Calculations on the (211) face of BaSrCaH2S2 in I4mm with r²SCAN yield a specific surface energy of 0.56 J/m².

With r²SCAN, we obtain for Sc7Ge2B10Bi in P3m1 a shear modulus μ of 100 GPa and a Young's modulus of 236 GPa.

Calculations on SiB2O5 in C2 with HSE06 yield a calculated minimum vertical gap between the valence and conduction bands of 7.82 eV, a mass per unit volume of 1.84 g/cm³ and a decomposition energy (negative if stable) of 17 meV atom⁻¹.

With r2SCAN+U, we obtain for the (010) face of ZnNiSi2O6 in C2/c a specific surface energy of 0.96 J/m².

Calculations on the (100) surface of Ba4P2S in Cc with r2SCAN+rVV10 (remark: may be polar) yield a specific surface energy of 0.75 J/m².

Calculations on the (001) face of K2MgAu9 in P2/m with RPBE yield a RPBE molecular adsorption energy of O2 of -0.78 eV.

With r2SCAN+rVV10, we obtain for In2Te5 in I4/m a volume per atom of 34.5 Å³ per atom. In experiments on In2Te5 (C2/c), the volume is 35.19 Å³/atom (diffraction).

With r²SCAN, we obtain for ZrNbSe in P4/nmm a volume per atom of 20.8 Å³ per atom.

Calculations on Pd2PtBi2Sb in P6_3/mmc with r2SCAN+rVV10 yield a magnetic moment per atom of 0.00 μ_B/atom.

With HSE06, we obtain for AuTaN2 in P-1 a calculated minimum vertical gap between the valence and conduction bands of 1.49 eV and a calculated energy gap including spin-orbit interaction of 1.02 eV.

With r2SCAN+rVV10, we obtain for CsTi3Pb2Bi3 in P-3m1 an area-weighted mean surface energy from the Wulff construction of 0.50 J/m², an area fraction of the dominant facet family in the Wulff shape of 47 %, a flatness of the Wulff construction of 2.38, a crystal elongation from the Wulff construction of 1, a sphericity of the Wulff shape of 0.82 and a 5 nm particle formation energy of -0.159 eV per atom.

Calculations on Ti2Ta2C2Sb in P6_3/mmc with r²SCAN yield a volume per atom of 14.3 Å³ per atom.